{"formula": "TaMo₂ReS₈", "sg": "#25", "case": "Moᵢ× defect, 24-atom cell", "xc": "HSE06", "calculated max. energy gap near E_F [eV]": 0.515, "calculated electronic gap between occupied and empty levels [eV]": 0.000, "maximum local spin moment [μB]": 0.000}
{"formula": "TaNb₂WO₈", "sg": "#35", "xc": "PBEsol", "lattice parameter a [Å]": 6.945, "cell length b [Å]": 6.976, "c lattice constant [Å]": 5.705}
{"formula": "Ruddlesden–Popper KLaTiO₄(100) surface", "case": "3.8 Å film", "xc": "HSE06", "electron affinity [eV]": 1.31}
{"formula": "InTe", "sg": "#194", "case": "ultrathin sheet, 3 layers", "xc": "r2SCAN+D3(BJ)", "ionisation energy [eV]": 5.12}
{"formula": "RuOCl₂", "case": "Fe_Ru defect in a sheet, under -1% of biaxial strain in its plane, 11.1% Fe", "xc": "PBE", "remark": "doubtful", "density of electronic states g(E) within roughly 0.4 eV on either side of the Fermi level [states/eV per atom]": 0.352, "spin polarization near E_F [%]": -0.48, "net spin magnetization integrated over the cell [μB]": 2.742}
{"formula": "geversite (PtSb₂)", "case": "V_Sb× defect, 24-atom cell", "xc": "PBE", "density of electronic states g(E) within roughly 0.4 eV on either side of the Fermi level [states/eV per atom]": 0.308}
{"formula": "MoReSe₄", "sg": "#8", "case": "ultrathin sheet, 2 layers", "xc": "PBE+D3(BJ)", "density of electronic states g(E) within roughly 0.2 eV on either side of the Fermi level [states/eV per atom]": 0.426}
{"formula": "α-GeSe", "sg": "#62", "case": "ultrathin sheet, 3 layers", "xc": "PBE", "ionisation energy [eV]": 4.50, "observed": "GeSe (orthorhombic layered, Pnma): ionisation energy = 5.48 eV (XPS)"}
{"formula": "VCoSi", "sg": "F-43m", "case": "(110) surface, 11.4 Å film", "xc": "MS2", "remark": "doubtful: it includes the strain energy of another functional's geometry", "E_surf [J/m^2]": 3.01}
{"formula": "CuAl2-type AgIn₂(101) surface", "case": "8.9 Å film", "xc": "r2SCAN", "remark": "doubtful", "density of electronic states g(E) within roughly 0.2 eV on either side of the Fermi level [states/eV per atom]": 0.317}
{"formula": "CrFeN₂", "sg": "#156", "case": "S_N defect (next to 1 Cr and 3 Fe), 25% S", "xc": "PBE", "density of electronic states g(E) within roughly 0.4 eV on either side of the Fermi level [states/eV per atom]": 0.697, "spin polarization near E_F [%]": -13.77, "net spin magnetization integrated over the cell [μB]": 3.962, "maximum local spin moment [μB]": 1.636}
{"formula": "Sn3S4Se2", "sg": "C2/m", "case": "sheet, 2 layers", "xc": "vdW-DF-C09", "cleavage energy E_cl [J/m^2]": 0.35}
{"formula": "ordered CdSe₀.₇₅S₀.₂₅", "sg": "#215", "xc": "PBE", "lattice parameter a [Å]": 6.134}
{"formula": "MgPbSSe", "sg": "R3m", "case": "(11-20) surface, 8.1 Å film", "xc": "PBE0@PBE", "ionisation energy [eV]": 6.07}
{"formula": "ordered Mg₀.₅Hg₀.₅Te(112̄0) surface", "sg": "#160", "case": "9.2 Å film", "xc": "LDA", "electron affinity [eV]": 4.21}
{"formula": "pre-perovskite PbTiO₃", "case": "Ti-site vanadium, 25% V", "xc": "LDA", "net spin magnetization integrated over the cell [μB]": 0.997, "maximum local spin moment [μB]": 0.998}
{"formula": "ScZnInO₄", "sg": "#160", "case": "Zn_In× defect, 28-atom cell", "xc": "PBEsol", "mean outward relaxation of the nearest neighbours around the defect [Å]": -0.032, "displacement d_max of the most displaced host atom [Å]": 0.068}
{"formula": "LaC₂", "case": "slab model of the (001) surface, about 13 Å thick", "xc": "PBEsol+D3", "density of electronic states g(E) within roughly 0.2 eV on either side of the Fermi level [states/eV per atom]": 0.343}
{"formula": "antiperovskite Sc₃AlC", "case": "Ga_Al defect, 25% Ga", "xc": "PBE", "density of electronic states g(E) within roughly 0.4 eV on either side of the Fermi level [states/eV per atom]": 0.334}
{"formula": "In₅GaSe₅S", "sg": "#8", "xc": "PET-OMat-S+D3(BJ) (machine-learned potential)", "K_0 [GPa]": 28}
{"formula": "TiSi(010) surface", "sg": "#65", "case": "12.4 Å film", "xc": "PBEsol", "electron work function [eV]": 3.65}
{"formula": "CoCuAl(100) surface", "sg": "#107", "case": "5.7 Å film", "xc": "PBE", "density of electronic states g(E) within roughly 0.2 eV on either side of the Fermi level [states/eV per atom]": 1.029}
{"formula": "Ta₃Nb₃P₂N₄", "sg": "#1", "xc": "LDA", "calculated energy band gap [eV]": 0.00}
{"formula": "NiP(010) surface", "sg": "#61", "case": "6.9 Å film", "xc": "PBE", "calculated energy band gap [eV]": 0.00}
{"formula": "Sr3CaZn2W2O12", "sg": "P1", "xc": "vdW-DF-C09", "remark": "doubtful", "m_h* (harmonic average over directions) [m0]": 0.893}
{"formula": "ordered PdGe₀.₂₅Si₀.₇₅", "sg": "#6", "xc": "LAK", "remark": "doubtful: it includes the strain energy of another functional's geometry", "formation energy per atom [eV/atom]": -0.28}
{"formula": "IrWO₅", "sg": "#6", "xc": "LDA", "density of electronic states g(E) within roughly 0.4 eV on either side of the Fermi level [states/eV per atom]": 0.257}
{"formula": "alpha-Ti", "sg": "P63/mmc", "case": "(11-20) surface, 4.3 Å film", "xc": "PBE", "electron work function [eV]": 3.38, "observed": "Ti (P63/mmc): work function = 4.33 eV (clean surface in vacuum)"}
{"formula": "MoPt₂(010) surface", "sg": "#71", "case": "7.9 Å film", "xc": "PBEsol", "mean distance to the closest neighbouring atom [Å]": 2.690, "extent of the slab's atomic coordinates along the surface normal [Å]": 5.825, "shortest interatomic contact [Å]": 2.671}
{"formula": "permingeatite (Cu₃SbSe₄)", "xc": "PBE", "density of electronic states g(E) within roughly 0.2 eV on either side of the Fermi level [states/eV per atom]": 0.380}
{"formula": "ordered Sn₀.₅Ge₀.₅N(010) surface", "sg": "#46", "case": "7.8 Å film", "xc": "PBE", "ionisation energy [eV]": 4.63}
{"formula": "Ta2MoCo", "sg": "Fm-3m", "case": "(110) surface, 8.9 Å film", "xc": "PBE", "magnetic moment [μB/atom]": 0.12}